Calculated properties

PBE run on tetragonal PbSnF4 in P4/nmm finished: density = 6.16 g/cm³, energy above competing phases = 32 meV/atom, cohesive energy = 4.08 eV/atom; vs experimental value: density = 6.57 g/cm³ (tetragonal, X-ray density)
harmonic phonons (r2SCAN+U, with PBE+U's Born charges) run on rubidium calcium vanadium fluoride Rb2CaVF6 in Fm-3m finished: lowest optical phonon at Γ (negative if imaginary) by r2SCAN+U = 56 cm⁻¹, highest phonon at Γ without the LO shift by r2SCAN+U = 500 cm⁻¹, lowest phonon among the waves that double the cell (negative if imaginary) by r2SCAN+U = 61 cm⁻¹, most imaginary phonon (negative, or 0 if there is none) by r2SCAN+U = 0 cm⁻¹, top of the phonon spectrum by r2SCAN+U = 519 cm⁻¹, mean phonon frequency by r2SCAN+U = 211 cm⁻¹
r2SCAN+rVV10 run on Ag2CdSiPo4 in I-4 finished: magnetic moment = 0.00 μB per atom
PBE run on potassium indium selenide KInSe2 in I4/mcm finished: volume = 30.0 Å³ per atom; vs experimental value: KInSe2 (C2/c): volume = 31.17 Å³/atom (diffraction)
r2SCAN+U run on cobalt fluoride CoF3 in C2/c, element: Li finished: mean voltage of filling it with Li = 4.83 V, capacity on filling it with Li = 112 mAh/g
DD-r2SCANH with spin-orbit coupling run on Tl2TeS3 in Pnma finished: calculated band gap = 1.76 eV; vs experimental value: smallest direct gap = 1.61 eV (UV/Vis/NIR absorption)
r2SCAN+U run on strontium vanadium fluoride SrVF6 in Fm-3m finished: volume = 19.3 Å³ per atom
PBE run on magnesium manganese fluoride MgMnF6 in Fm-3m finished: formation energy = -2.79 eV per atom
the RPA on formation and cohesion (on PBEsol's orbitals) run on Sc3Ni3SiAs2 in P-62m (remark: from grey As) finished: formation energy by the RPA = -1.00 eV per atom
r2SCAN+rVV10 run on Cs4CoSe2I2 in Immm finished: largest atomic moment = 2.16 μB, magnetisation = 0.00 T, lead of parallel spins over the best other order = -121 meV per magnetic atom
PBE+U run on barium iron ruthenium oxide Ba2FeRuO6 in C2/m finished: magnetic moment = 0.00 μB per atom
r2SCAN+U run on barium manganese iron oxide Ba2MnFeO6 in R-3m finished: magnetic moment = 0.40 μB per atom
r2SCAN run on cobalt sulfide CoS in P42/mmc finished: volume = 16.4 Å³ per atom; vs experimental value: CoS (P63/mmc): volume = 12.66 Å³/atom (diffraction)
r2SCAN run on MnFe2Co intermetallic in Fm-3m finished: volume = 12.1 Å³ per atom
r2SCAN run on magnesium zinc iron oxide MgZnFe4O8 in R3m finished: magnetic moment = 0.71 μB per atom; vs experimental value: Mg0.5Zn0.5Fe2O4 (alloy, Fd-3m): saturation moment per atom = 0.7 μB
PBE run on LiCaAuSn intermetallic in F-43m finished: formation energy = -0.62 eV per atom